SnSiO4 in P-421m | DFT-PBEsol | volume 9.9 Å³/atom
MgCO3 in Pnma, orthorhombic | SevenNet-l3i5 (machine-learned potential) | volume 10.0 Å³/atom [measured: MgCO3 (R-3c): volume = 9.30 Å³/atom (diffraction)]
WMoSe2Te2 in P-6m2, -0.75% biaxial strain in the (0001) plane | SevenNet-0+D3(BJ) (machine-learned potential) | volume 21.9 Å³/atom
InLiO in P4/mmm, tetragonal | DFT-PBE | volume 13.8 Å³/atom
BaSrHf2O6 in P4/mmm, tetragonal, -3% biaxial strain in the (110) plane | DFT-PBEsol | volume 13.5 Å³/atom
orthorhombic Ba2SiO4, at 8 GPa | DFT-PBEsol | volume 14.5 Å³/atom [measured: Ba2SiO4 (Pnma) at ambient pressure: volume = 15.84 Å³/atom (diffraction)]
InBSb2 in P3m1 | DFT-PBEsol | volume 25.3 Å³/atom
Mo3Mn3Pt2 in P-6m2, hexagonal | DFT-PBEsol | volume 13.5 Å³/atom
ZnTe in F-43m, -1% biaxial strain in the (001) plane | bond-order (force field) | volume 27.2 Å³/atom [measured: unstrained ZnTe (F-43m): volume = 28.08 Å³/atom (diffraction)]
AuScF4 in Cmmm, orthorhombic | PBE+D3(BJ) | volume 16.7 Å³/atom
LiCaGa2 in F-43m | DFT-PBEsol | volume 18.8 Å³/atom
In3Ga3Al2N8 in Cm | PET-MAD-S 1.6 (machine-learned potential) | volume 12.6 Å³/atom
SrCa2Ni3O6 in Cmmm, orthorhombic | MACE-MPA-0 (machine-learned potential) | volume 12.6 Å³/atom
A15 Ti3Hg | WC | volume 16.9 Å³/atom [measured: volume = 17.44 Å³/atom (diffraction)]
SrPb2Si2 in P-3m1 | rev-vdW-DF2 | volume 28.8 Å³/atom
2H-WTe2 in P6_3/mmc, hexagonal | optB88-vdW | volume 26.9 Å³/atom